Simulation summary

Task: estimate the r²SCAN result for K₂CuF₄ (No. 14).
Answer: net magnetic moment μ 0.14 Bohr magnetons per atom

Task: estimate the r²SCAN result for NiBi2PbO6 (R3).
Answer: net magnetic moment μ 0.20 Bohr magnetons per atom

Task: estimate the r²SCAN result for NiFe (No. 221).
Answer: net magnetic moment μ 1.90 Bohr magnetons per atom
As measured, Fe0.5Ni0.5 (alloy, Fm-3m) has a saturation moment per atom of 1.69 μB (experimental value quoted from Swartzendruber et al.).

Task: estimate the LAK result for FePtNi₂ (No. 12).
Answer: net magnetic moment μ 1.30 Bohr magnetons per atom

Q: What does vdW-DF2 give for Cr₂Se₂Te (No. 160)?
A: The net magnetic moment μ is 1.20 Bohr magnetons per atom.

Task: estimate the r²SCAN result for CaCoSi₂O₆ pyroxene (uniaxially strained by +2% along [010]).
Answer: net magnetic moment μ 0.30 Bohr magnetons per atom

Task: estimate the GGA-PBEsol result for Sr₂MnCoO₆ (No. 123).
Answer: net magnetic moment μ 0.52 Bohr magnetons per atom

Q: What does vdW-DF-cx give for PtMnSb (I-4m2) (remark: not the ground state)?
A: The net magnetic moment μ is 0.00 Bohr magnetons per atom.
Experimentally, PtMnSb (F-43m) has a net moment of 1.37 μB/atom (at 2 K, by SQUID magnetometry, on a single crystal).

Q: What does GGA-PBEsol give for Co3Pd (P-3m1) (+3% uniaxial strain along [0001], other dimensions held)?
A: The net magnetic moment μ is 1.33 Bohr magnetons per atom.

Task: estimate the GGA-PBE result for Hf4CoCu (C2/m).
Answer: net magnetic moment μ 0.12 Bohr magnetons per atom

Task: estimate the vdW-DF-C09 result for PdCoNi₆ (No. 166).
Answer: net magnetic moment μ 0.69 Bohr magnetons per atom

Task: estimate the GGA-PBEsol result for Fe₂Co₅Cu₃ (No. 156).
Answer: net magnetic moment μ 1.21 Bohr magnetons per atom

Task: estimate the HSE03 result for rutile MnF₂ (No. 136) (ε_biax = +3.6% in the (001) plane, all other strains zero) (remark: not the ground state).
Answer: net magnetic moment μ 1.67 Bohr magnetons per atom

Q: What does WC give for MnMoPAs (No. 156) (remark: not the ground state)?
A: The net magnetic moment μ is 0.44 Bohr magnetons per atom.

Q: What does GGA-PBE give for CoNi6Cu (P4/mmm) (+1.6% uniaxial strain along [001], other dimensions held)?
A: The net magnetic moment μ is 0.65 Bohr magnetons per atom.

Q: What does HSE give for NdS (No. 225) (uniaxially strained by +2.4% along [001])?
A: The net magnetic moment μ is 1.55 Bohr magnetons per atom.

Task: estimate the PBE+U result for MnNiV4O12 (C2).
Answer: net magnetic moment μ 0.39 Bohr magnetons per atom

Task: estimate the r²SCAN result for Pr₂CdTiO₆ (No. 225) (constrained to the Pr₂CoTiO₆ lattice).
Answer: net magnetic moment μ 0.40 Bohr magnetons per atom

Q: What does TPSS give for CrSb (P63/mmc) (at 7.5 GPa)?
A: The net magnetic moment μ is 1.19 Bohr magnetons per atom.

Q: What does PBE+U give for Cs5Mn2FeO6 (I-42d)?
A: The net magnetic moment μ is 0.36 Bohr magnetons per atom.

Task: estimate the PBE+U result for EuYNi₂B₈ (No. 139).
Answer: net magnetic moment μ 0.58 Bohr magnetons per atom

Q: What does r²SCAN give for Na₂Cr₂B₂O₇ (No. 11)?
A: The net magnetic moment μ is 0.46 Bohr magnetons per atom.

Q: What does GGA-PBEsol give for RuIrCo2 (C2/m) (+1.6% uniaxial strain along [010], other dimensions held)?
A: The net magnetic moment μ is 0.68 Bohr magnetons per atom.

Task: estimate the revPBE result for Ba₂FeNbO₆ (No. 123) (+3% equibiaxial strain in (001)).
Answer: net magnetic moment μ 0.45 Bohr magnetons per atom

Task: estimate the GGA-PBEsol result for FeCoB₂ (No. 26) (ε_biax = -3.6% in the (001) plane, all other strains zero).
Answer: net magnetic moment μ 0.26 Bohr magnetons per atom

Task: estimate the GGA-PBE result for CrTi₂TaC₄ (No. 65) (uniaxially strained by +1% along [001]).
Answer: net magnetic moment μ 0.00 Bohr magnetons per atom

Q: What does GGA-PBEsol give for MnMg (Pm-3m) (remark: not the ground state)?
A: The net magnetic moment μ is 1.63 Bohr magnetons per atom.

Task: estimate the LDA result for GdAgGe (No. 189) (+0.8% equibiaxial strain in (0001)).
Answer: net magnetic moment μ 2.34 Bohr magnetons per atom

Q: What does GGA-PBE give for Cr₂ZrTiN₄ (No. 25) (uniaxially strained by +1.5% along [010])?
A: The net magnetic moment μ is 0.55 Bohr magnetons per atom.

Task: estimate the r²SCAN result for CsCaMnF6 (Imma).
Answer: net magnetic moment μ 0.00 Bohr magnetons per atom

Task: estimate the r²SCAN result for CsCl-type NiMn (+2% equibiaxial strain in (001)).
Answer: net magnetic moment μ 2.39 Bohr magnetons per atom

Q: What does rSCAN give for CuAuReCl₆ (No. 146)?
A: The net magnetic moment μ is 0.33 Bohr magnetons per atom.